DFT results

PBE+D3(BJ) predicts that TeSe11 (C2, monoclinic) (+1.2% (001) biaxial strain) has a longest Se bond length in the first coordination shell of 2.625 Å and a relative change in the (001) interplanar spacing of -0.684 %.

r²SCAN predicts that SbFeO2F2 (C2/c, monoclinic) (at 2 GPa) (remark: doubtful) has a calculated lowest direct band-gap energy E_dir of 1.128 eV.

GGA-PBEsol predicts that SnS (Pnma) has a lattice parameter along the a axis of 11.12 Å, a unit cell dimension b of 3.986 Å, a lattice constant c of 4.228 Å, a calculated density of 5.346 g/cm3, a mean nearest-neighbour (NN) spacing of 2.629 Å and a shortest bond length from S to its first coordination sphere of 2.629 Å. In the lab, SnS (Pnma) shows a = 11.4, b = 4.091, c = 4.21 Å (diffraction, on the paper's own axes) and a density of 5.08 g/cm³ (orthorhombic).

non-SCC DFTB+LJ (tight binding) predicts that C5Si (P3m1, trigonal) (-1.5% (0001) biaxial strain) has a calculated lowest direct band-gap energy E_dir of 5.096 eV.

Stillinger-Weber (force field) predicts that a 2D slab of ordered W0.5Mo0.5Se2 (+4.5% equibiaxial in-plane strain) has a strain energy per atom of 52.42 meV per atom and a mean normal membrane stress (tension positive) of 5.400 N/m.

GGA-PBEsol gives TaNbMoSi6 (P2, monoclinic) an electronic density of states near the Fermi level (within about 0.4 eV) of 0.323 states/eV per atom.

PBE+U predicts that CsNb2VO8 (P-3, trigonal) has a lattice parameter along the a axis of 5.716 Å and a lattice constant c of 8.509 Å.

GGA-PBEsol predicts that cubic cerium(IV) oxide (+0.5% (111) biaxial strain) has a strain energy per atom of 0.394 meV per atom and an average of the two in-plane principal stresses (tension taken as positive) of 1.233 GPa.

GGA-PBE gives YLiSi (P-62m) an enthalpy of formation of -0.6 eV/atom.

revPBE predicts that ScCu2InO4 (P2/m) (+1% biaxial strain in the (001) plane, other dimensions held) has a strain energy per atom of 1.995 meV per atom and an average of the two in-plane principal stresses (tension taken as positive) of 2.180 GPa.

GGA-PBE predicts that D022 titanium trialuminide has a calculated density of 3.358 g/cm3, a mean nearest-neighbour (NN) spacing of 2.719 Å, a lattice parameter along the a axis of 3.846 Å, a lattice constant c of 8.613 Å and an avg. NN distance at the Ti site (12 neighbors) of 2.831 Å. As measured, it has a density of 3.4 g/cm³ and a = 3.844, c = 8.596 Å (D0_22).

GFN1-xTB (tight binding) gives ZrWS4 (P-6m2) (-2% biaxial strain in the (0001) plane) (remark: doubtful: it relaxed to a cell whose proportions differ from the given one's by over 8%) an average volume per atom of 18 Å3/atom.